Simulation summary

Q: What does MACE-MPA-0 (machine-learned potential) give for cubic Ca₃GeO₅ (space group P-43m, cubic) (remark: without LO-TO splitting)?
A: The top optical phonon is 718 cm-1.

Q: What does r²SCAN give for hexagonal lithium strontium silver phosphide LiSr₂AgP₂ (space group P-6m2, hexagonal) (remark: without LO-TO splitting)?
A: The top optical phonon is 398 cm-1.

As measured, CdO (Fm-3m) has a highest zone-centre phonon of 262 cm⁻¹ (rocksalt, infrared measurements).
Task: estimate the r²SCAN result for CdO (space group Fm-3m) (remark: without LO-TO splitting).
Answer: top optical phonon 270 cm-1

Q: What does PBEsol give for tetragonal barium platinum silicide BaPtSi₃ (space group I4mm, tetragonal) (remark: without LO-TO splitting)?
A: The top optical phonon is 352 cm-1.

Task: estimate the PET-OMat-S (machine-learned potential) result for tetragonal ordered La₃Ga₀.₇₅Al₀.₂₅ (space group P4/mmm, tetragonal) (remark: without LO-TO splitting).
Answer: top optical phonon 160 cm-1

Q: What does MACE-MPA-0 (machine-learned potential) give for monoclinic nickel silver copper antimonide Ni₅AgCu₄Sb₂ (space group Cm, monoclinic) (remark: without LO-TO splitting)?
A: The top optical phonon is 220 cm-1.

Task: estimate the PBEsol result for tetragonal iridium lithium zinc germanide Ir₈Li₃ZnGe₄ (space group I4/mmm, tetragonal) (remark: without LO-TO splitting).
Answer: top optical phonon 482 cm-1

Task: estimate the vdW-DF-cx result for SrY3Mg4 (space group P4/mmm) (remark: without LO-TO splitting).
Answer: top optical phonon 219 cm-1